{"compound": "Rb2VPAs", "space_group": "Immm", "system": "under 4.5 GPa", "method": "LDA", "total magnetic moment per atom [μ_B/atom]": 0.40}
{"compound": "Ti3VCo8", "space_group": "R3m", "method": "PBE", "total magnetic moment per atom [μ_B/atom]": 0.26}
{"compound": "PtPdVSi", "space_group": "Pmc21", "method": "WC", "total magnetic moment per atom [μ_B/atom]": 0.30}
{"compound": "Bi2Co2Al2O9", "space_group": "Pbam", "method": "PBE+U", "total magnetic moment per atom [μ_B/atom]": 0.00}
{"compound": "Cr2S3", "space_group": "R-3", "method": "LDA", "total magnetic moment per atom [μ_B/atom]": 0.00}
{"compound": "RhCo2", "space_group": "P-6m2", "method": "WC", "total magnetic moment per atom [μ_B/atom]": 1.36}
{"compound": "CuNi", "space_group": "P-6m2", "system": "under 7.5 GPa", "method": "PBEsol", "remark": "doubtful", "total magnetic moment per atom [μ_B/atom]": 0.00}
{"compound": "InGaCuO4", "space_group": "R3m", "system": "+2% [0001] uniaxial strain, lateral dimensions fixed", "method": "PW91", "total magnetic moment per atom [μ_B/atom]": 0.14}
{"compound": "PdMn", "space_group": "P4/mmm", "method": "r²SCAN", "total magnetic moment per atom [μ_B/atom]": 0.00}
{"compound": "CaNi2B2O7", "space_group": "R-3c", "method": "PBE+U", "total magnetic moment per atom [μ_B/atom]": 0.00}
{"compound": "FeSeO3F", "space_group": "P21/c", "method": "r²SCAN", "total magnetic moment per atom [μ_B/atom]": 0.00}
{"compound": "MgNiO2", "space_group": "R-3m", "method": "LDA", "total magnetic moment per atom [μ_B/atom]": 0.00}
{"compound": "Nd2CuO4", "space_group": "I4/mmm", "system": "(001) in-plane biaxial strain of -1.5%", "method": "HSE06", "total magnetic moment per atom [μ_B/atom]": 0.79}
{"compound": "WReSe4", "space_group": "P-6m2", "method": "LDA", "total magnetic moment per atom [μ_B/atom]": 0.03}
{"compound": "MoSn3S8", "space_group": "R-3m", "method": "PBEsol", "remark": "doubtful: differences from other cells or methods may come from unequal k-meshes, smearings or other settings", "total magnetic moment per atom [μ_B/atom]": 0.11}
{"compound": "A-site-ordered perovskite BaLaCo2O6", "method": "r²SCAN", "remark": "doubtful", "total magnetic moment per atom [μ_B/atom]": 0.47, "experimental value": "saturation moment per atom 0.3 μB (5 K, SQUID magnetometry)"}